crystal  symmetry  functional  remark  result  experiment
tetragonal Br2 Te1  P4_2/mnm  r²SCAN+D3(BJ)  -  density 3.757 g cm⁻³; mean nearest-neighbor separation 2.781 angstrom; cell length a 8.114 angstrom; unit cell dimension c 3.859 angstrom; mean distance d_avg of the 2 nearest atoms from the Br site 2.781 angstrom  Br2 Te1 (phase not stated): density 5.24 g/cm³
orthorhombic Mo1 Nb1  Cmmm  GGA-PBE  -  density 9.331 g cm⁻³; mean nearest-neighbor separation 2.780 angstrom; cell length a 3.229 angstrom; b 4.599 angstrom; unit cell dimension c 4.526 angstrom; mean distance d_avg of the 8 nearest atoms from the Mo site 2.795 angstrom  -
tetragonal Cs1 Lu1 O6 Sn2  I-42m  GGA-PBEsol  -  density 7.957 g cm⁻³; mean nearest-neighbor separation 2.185 angstrom; cell length a 5.672 angstrom; unit cell dimension c 8.321 angstrom; mean distance d_avg of the 4 nearest atoms from the Lu site 2.244 angstrom  -
monoclinic O4 Si1 Zr1  P2_1/c  r²SCAN  -  density 5.043 g cm⁻³; mean nearest-neighbor separation 1.822 angstrom; cell length a 5.302 angstrom; b 4.581 angstrom; unit cell dimension c 5.281 angstrom; cell angle beta (conventional cell) 109.7 degrees  O4 Si1 Zr1 (α, I41/amd): density 4.7 g/cm³
A15 Mo3Ga  -  GGA-PBEsol  -  density 10.02 g cm⁻³; mean nearest-neighbor separation 2.528 angstrom; cell length a 4.911 angstrom; mean distance d_avg of the 14 nearest atoms from the Mo site 2.854 angstrom  a = 4.943 Å (β-W type)
trigonal Hg1 S1 Te1 Zn1  P3m1  GGA-PBE  -  density 6.268 g cm⁻³; mean nearest-neighbor separation 2.499 angstrom; cell length a 4.308 angstrom; unit cell dimension c 7.015 angstrom; mean distance d_avg of the 4 nearest atoms from the Zn site 2.582 angstrom  -
monoclinic Hf1 O8 Ti2 V1  P2  GGA-PBEsol  -  density 5.324 g cm⁻³; mean nearest-neighbor separation 1.920 angstrom; cell length a 5.376 angstrom; b 5.387 angstrom; unit cell dimension c 5.568 angstrom; cell angle beta (conventional cell) 118.8 degrees  -
cubic La1 Pb3  Pm-3m  GGA-PBEsol  -  density 10.88 g cm⁻³; mean nearest-neighbor separation 3.450 angstrom; cell length a 4.878 angstrom; mean distance d_avg of the 12 nearest atoms from the La site 3.450 angstrom  a = 4.905 Å
trigonal Cd2 Hg6 S5 Se3  P3m1  GGA-PBEsol  -  density 7.119 g cm⁻³; mean nearest-neighbor separation 2.570 angstrom; cell length a 4.219 angstrom; unit cell dimension c 27.62 angstrom; mean distance d_avg of the 4 nearest atoms from the Hg site 2.583 angstrom  -
Ga4As3P  P-43m  GGA-PBE  -  density 4.833 g cm⁻³; mean nearest-neighbor separation 2.438 angstrom; cell length a 5.685 angstrom; mean distance d_avg of the 4 nearest atoms from the Ga site 2.462 angstrom  -
rhombohedral Ba1 O6 Ru3  R3m  GGA-PBEsol  doubtful: the cell's symmetry or starting geometry may have kept it from a lower structure  density 5.221 g cm⁻³; mean nearest-neighbor separation 1.941 angstrom; cell length a 11.63 angstrom; unit cell dimension c 4.367 angstrom; mean distance d_avg of the 6 nearest atoms from the Ru site 2.419 angstrom  -
tetragonal Cu3 Mg1 O4  P4mm  rev-vdW-DF2  -  density 4.700 g cm⁻³; mean nearest-neighbor separation 1.952 angstrom; cell length a 3.860 angstrom; unit cell dimension c 6.614 angstrom; mean distance d_avg of the 4 nearest atoms from the Cu site 1.951 angstrom  -
tetragonal Hf1 Mg2 O6 Ti1  I4mm  GGA-PBEsol  -  density 4.746 g cm⁻³; mean nearest-neighbor separation 1.919 angstrom; cell length a 5.340 angstrom; unit cell dimension c 9.104 angstrom; mean distance d_avg of the 8 nearest atoms from the Mg site 2.515 angstrom  -
trigonal Al1 N2 W1  P-3m1  GGA-PBEsol  -  density 10.82 g cm⁻³; mean nearest-neighbor separation 2.057 angstrom; cell length a 2.818 angstrom; unit cell dimension c 5.328 angstrom; mean distance d_avg of the 6 nearest atoms from the Al site 2.007 angstrom  -
Al2NP  Ima2  GGA-PBEsol  -  density 2.755 g cm⁻³; mean nearest-neighbor separation 2.032 angstrom; cell length a 6.878 angstrom; b 7.000 angstrom; unit cell dimension c 9.911 angstrom  -
FeCo2Si  Fm-3m  GGA-PBEsol  -  density 7.767 g cm⁻³; mean nearest-neighbor separation 2.411 angstrom; cell length a 5.567 angstrom; mean distance d_avg of the 8 nearest atoms from the Si site 2.411 angstrom  a = 5.64 Å (Heusler)
orthorhombic ordered WSe1.5Te0.5  Pmc2_1  PBE+D3(BJ)  -  density 9.632 g cm⁻³; mean nearest-neighbor separation 2.567 angstrom; cell length a 3.335 angstrom; b 5.764 angstrom; unit cell dimension c 13.13 angstrom  -
rhombohedral In1 La1 Ni2 O6  R3  GGA-PBEsol  -  density 7.255 g cm⁻³; mean nearest-neighbor separation 1.986 angstrom; cell length a 5.313 angstrom; unit cell dimension c 13.12 angstrom; mean distance d_avg of the 6 nearest atoms from the La site 2.491 angstrom  -
rhombohedral La1 O6 Ru2 Sc1  R3  GGA-PBE  -  density 6.542 g cm⁻³; mean nearest-neighbor separation 2.089 angstrom; cell length a 5.478 angstrom; unit cell dimension c 14.12 angstrom; mean distance d_avg of the 6 nearest atoms from the Sc site 2.152 angstrom  -
orthorhombic Bi1 Li3 O4  Pmn2_1  GGA-PBE  -  density 4.928 g cm⁻³; mean nearest-neighbor separation 1.987 angstrom; cell length a 6.622 angstrom; b 5.720 angstrom; unit cell dimension c 5.227 angstrom; mean distance d_avg of the 4 nearest atoms from the Bi site 2.031 angstrom  -
trigonal Br1 Mn2 P1  P3m1  rev-vdW-DF2  -  density 4.273 g cm⁻³; mean nearest-neighbor separation 2.352 angstrom; cell length a 3.870 angstrom; unit cell dimension c 6.616 angstrom; mean distance d_avg of the 3 nearest atoms from the Br site 2.575 angstrom  -
hexagonal Al2 Lu1 O6 Sc1  P-6m2  GGA-PBEsol  -  density 5.225 g cm⁻³; mean nearest-neighbor separation 2.037 angstrom; cell length a 3.340 angstrom; unit cell dimension c 12.16 angstrom; mean distance d_avg of the 6 nearest atoms from the Al site 2.110 angstrom  -
cubic Mn1 Zn3  Pm-3m  GGA-PBEsol  not the ground state  density 8.051 g cm⁻³; mean nearest-neighbor separation 2.636 angstrom; cell length a 3.727 angstrom; mean distance d_avg of the 12 nearest atoms from the Zn site 2.636 angstrom  a = 3.85 Å (L1_2, alpha, stable below 320 C)
orthorhombic Ag1 Ru3  Immm  GGA-PBE  -  density 11.20 g cm⁻³; mean nearest-neighbor separation 2.584 angstrom; cell length a 2.743 angstrom; b 4.601 angstrom; unit cell dimension c 9.656 angstrom; mean distance d_avg of the 14 nearest atoms from the Ag site 2.916 angstrom  -